Zr6TeSSe10 (space group P1) by DFT-HSE06 (remark: doubtful: it includes the strain energy of another functional's geometry) => Zr₃SSe₅–Zr₃TeSe₅ mixing energy (Cm endmembers as reference) 1.057 meV per atom
CdHgS2 (space group Pmc21), (010) surface, 7.2 Å film by DFT-PBEsol => E_vac − E_CBM 4.77 eV
PtCo₆Ir (space group P6̄m2), neutral Co vacancy (VCo) (site 1 of 2), 24-atom simulation cell, with respect to the elemental phases by SevenNet-l3i5 (machine-learned potential) => ΔEf 1.06 eV
CuTi₆Te₂(101̄0) (space group P6̄2m), 18.3-Å-thick slab by DFT (LDA) (remark: doubtful: it includes the strain energy of another functional's geometry) => γ_surf 1.55 J m-2
rock-salt PbSe (space group Fm-3m), Br substituting for Se, 1 in 16 by SG4 (remark: doubtful: it includes the strain energy of another functional's geometry) => substitution energy E_sub 0.02 eV
Th₂Ge, (101)-cut slab, ~12 Å thick, outermost Ge replaced by Ga by DFT-r2SCAN => calculated band gap 0.00 eV
BaMgPF (space group P4/nmm), (100) surface, 8.6 Å film by HISS+SOC => ionization potential (IP) 4.24 eV
tetragonal CaTiO3 (space group I4/mcm) by DFT-PBEsol => mean atomic volume 11.1 Å³/atom; vs lab value: volume = 11.76 Å³/atom (298 K, diffraction)